First-principles data

Compound; Space group; Case; Functional; Remark; Theoretical band gap E_g [eV]; measured
cesium mercury selenide Cs2HgSe2; C2/m, no. 12; on the lattice of Cs2HgPo2; mTASK; doubtful: a control may not isolate what it is meant to, or may not be quite as described; 3.81; Cs2HgSe2 (Pbam): optical gap 3.0 eV (at an unstated temperature, by diffuse reflectance, on a powder)
intermetallic TiNi4; R-3m, no. 166; -; LDA; -; 0.00; -